First-principles data

Task: estimate the DFT (LDA) result for zinc-blende BP (F-43m) (+2.4% (001) biaxial strain).
Answer: me* 0.32 m₀
In the lab, unstrained BP (zincblende, F-43m) shows an electron mass of 0.67 m_e (300 K).

Task: estimate the GLLB-SC result for zinc-blende ZnTe.
Answer: me* 0.10 m₀
In the lab, it shows an electron mass of 0.13 m_e.